DFT results

Task: estimate the rev-vdW-DF2 result for L12 MnPt3 (Pm-3m, No. 221).
Answer: near-Fermi-level density of states (DOS, window half-width ≈ 0.2 eV) 0.804 states/eV per atom, Fermi velocity averaged over the Fermi surface 3.925 10⁵ m/s, spin polarization around the Fermi energy 24.92 %, modulus of rigidity (Hill average) 95.63 GPa, modulus of elasticity (Hill average) 252.3 GPa and C11 324.7 GPa

Task: estimate the GGA-PBEsol result for Zn5S4Te (R-3m, No. 166).
Answer: mass density 5.648 g/cm^3, average nearest-neighbor distance ⟨dNN⟩ 2.519 Å, cell parameter a 3.607 Å, c lattice constant 45.62 Å and average nearest-neighbor distance at the 6-coordinate Zn site 2.585 Å

Q: What does MACE-MPA-0 (machine-learned potential) give for Ca2Ni6P5 (I4/mmm, No. 139)?
A: The V/N is 13.8 Å3/atom.

Task: estimate the revPBE result for tantalum carbide (R3m, No. 160) (remark: doubtful: it includes the strain energy of another functional's geometry).
Answer: E_f 0.23 eV/atom
Experiment gives TaC (Fm-3m) a formation enthalpy of -34.3 kcal/mol (298 K).

Task: estimate the SevenNet-l3i5 (machine-learned potential) result for SrRuO3 (I4/mcm).
Answer: energy relative to the C2/m phase -25.09 meV atom⁻¹

Task: estimate the DFT-LDA result for an atomically thin sheet of tin monoxide.
Answer: IP 5.77 eV

Task: estimate the GGA-PBE result for CuYS2 (I-42d, No. 122).
Answer: mass density 3.831 g/cm^3, average nearest-neighbor distance ⟨dNN⟩ 2.431 Å, cell parameter a 5.562 Å, c lattice constant 12.14 Å and average nearest-neighbor distance at the 4-coordinate Y site 2.608 Å

Q: What does GGA-PBE give for AlBN2 (P3m1) (+2.4% uniaxial strain along [0001], other dimensions held)?
A: The calculated E_gap is 4.00 eV.

Q: What does DFT-LDA give for SnGe3Se4 (Pm, No. 6) ((001) biaxial strain, ε = +1.5%)?
A: The mh* (harmonic average over directions) is 0.532 mₑ, the energy relative to the unstrained structure is 3.270 meV atom⁻¹ and the mean in-plane stress σ∥ (positive = tensile) is 1.480 GPa.

Task: estimate the PET-OMat-S (machine-learned potential) result for Ca3CTe (Pm-3m, No. 221) (remark: without LO-TO splitting).
Answer: highest Γ-point phonon frequency 349 cm^-1

Q: What does MACE-MPA-0 (machine-learned potential) give for HfTiNb2Si8 (Imm2)?
A: The modulus of rigidity (Hill average) is 94.94 GPa, the modulus of elasticity (Hill average) is 239.5 GPa, the Poisson's ratio (Hill) is 0.262, the polycrystalline P-wave velocity is 7.102 km s⁻¹, the aggregate shear-wave velocity VS is 4.036 km s⁻¹ and the Debye temperature from elastic constants is 540.2 K.

Q: What does GGA-PBEsol give for Ag3Cu3Sn2 (Pm, No. 6) (ε_[001] = +1%, uniaxial)?
A: The near-Fermi-level density of states (DOS, window half-width ≈ 0.2 eV) is 0.253 states/eV per atom, the energy relative to the unstrained structure is 0.175 meV atom⁻¹ and the uniaxial stress (+ tensile, − compressive) is 0.436 GPa.

Q: What does RPBE give for wurtzite boron phosphide (P6_3mc, No. 186)?
A: The V/N is 12.1 Å3/atom.
In experiments on BP (F-43m), the volume is 11.68 Å³/atom (diffraction).

Q: What does r²SCAN+D4 give for MgZnO2 (P3m1, No. 156)?
A: The calculated minimum direct band gap is 2.291 eV.
When MgZnO2 (alloy, P63mc) is measured, the band gap is 4.5 eV (film).

Task: estimate the PBEsol+D3 result for wurtzite AlN (P63mc) (-1.6% uniaxial strain along [0001]).
Answer: mh* (harmonic average over directions) 0.636 mₑ, energy relative to the unstrained structure 2.548 meV atom⁻¹ and uniaxial stress (+ tensile, − compressive) -4.844 GPa

Q: What does rSCAN give for YScAlN3 (Imm2) (on the lattice of YScGaN3)?
A: The calculated E_gap is 1.01 eV.